DFT results

GGA-PBEsol run on rhombohedral GeTe, As_Te, under +1% of biaxial strain in the (0001) plane, 1 in 16 finished: substitutional energy = 0.62 eV
LAK run on GaAl2N3 in P63mc, Ge substituting for Al (site 2 of 2), 1 in 16 finished: theoretical maximum bandgap in the neighbourhood of the Fermi energy = 3.349 eV, theoretical energy of the lowest unoccupied state relative to the highest occupied state = 0.000 eV; vs observed: GaAl2N3 (alloy, P63mc): band gap 4.87 eV (film, optical transmittance and reflectance)
GGA-PBE run on Hf3N2 in R3m, (11-20) surface, 8.0 Å film finished: near-Fermi-level density of states (DOS, window half-width ≈ 0.2 eV) = 0.640 states/eV per atom
GGA-PBEsol run on monoclinic C₅Nb₆, (110) facet, 13.6 Å film (remark: doubtful: it includes the strain energy of another functional's geometry) finished: specific surface energy = 3.13 J/m2
r2SCAN+D3(BJ)-ATM run on KLi₄NbO₅ in No. 2, neutral v_O (site 3 of 5), 44-atom cell finished: theoretical maximum bandgap in the neighbourhood of the Fermi energy = 3.005 eV, theoretical energy of the lowest unoccupied state relative to the highest occupied state = 1.381 eV
DFT-LDA run on Ga₃InSe₃Te in No. 156, P_Se (site 2 of 3), 1 in 12 (remark: doubtful: the moment doesn't fit the electron count, so bands are partly filled on this k-mesh) finished: total magnetic moment per cell = 0.534 μB, largest local spin magnetic moment μ_spin = 0.038 μB
PBEsol+D3(BJ) run on Al₃GaN₄ in No. 215, C_N, 1 in 16 finished: total magnetic moment per cell = 1 μB, largest local spin magnetic moment μ_spin = 0.160 μB
SCAN run on MoS₂, I_S in a sheet, 12.5% I (remark: doubtful) finished: vacuum work function = 4.73 eV